First-principles data

[EAM (force field)] Al₇Co in P2/m, monoclinic: cell volume per atom = 16.1 Å³ per atom
[MACE-MPA-0 (machine-learned potential)] Na₂PO₈Cl in P3, trigonal: cell volume per atom = 24.9 Å³ per atom
[PBEsol] ordered ZrGe₀.₅Si₀.₅O₄ in Pmmm, orthorhombic: cell volume per atom = 10.9 Å³ per atom
[MACE-MPA-0 (machine-learned potential)] Si₆C₅Ge in P3m1, trigonal (remark: doubtful: it includes the strain energy of another functional's geometry): ΔEf = -0.09 eV/atom
[r2SCAN+D3(BJ)] AlAuNI in R3m, rhombohedral: ΔEf = -0.30 eV/atom
[PBEsol] BiCu3S3 in R-3, -0.8% biaxial strain in the (0001) plane: cell volume per atom = 17.9 Å³ per atom [expt.: unstrained BiCu3S3 (P212121): volume = 19.26 Å³/atom (diffraction)]
[PBE+D3(BJ)] 1T-HfSe2 in P-3m1, -4.5% biaxial strain in the (0001) plane: lowest ω_opt(Γ) (< 0 if imaginary) = 117.1 cm^-1
[PBEsol] Sc₂YLaO₆ in P-3m1, trigonal: ΔEf = -3.59 eV/atom
[LDA] CuNiCoMo in I-4m2, tetragonal, [110]–[001] shear strain: +1.5%: calculated energy band gap = 0.00 eV
[PET-OMat-S (machine-learned potential)] GeSiS4 in I-4, -1.5% uniaxial strain along [001] (remark: without LO-TO splitting): highest Γ-point phonon frequency = 510 cm^-1
[LDA] antimony oxysulfide (Sb₂OS₂), two-dimensional (2D) nanosheet: ionization potential (IP) = 5.59 eV
[PBEsol] ZrHf₂O₆ in P-3m1, trigonal, at 10 GPa: lattice parameter a = 3.529 Å, cell parameter along the c axis = 8.645 Å, D_calc = 9.691 g/cm³, mean nearest-neighbour distance = 2.157 Å, min. Zr–1NN distance = 2.164 Å, distance from Zr to its farthest first-shell neighbor = 2.172 Å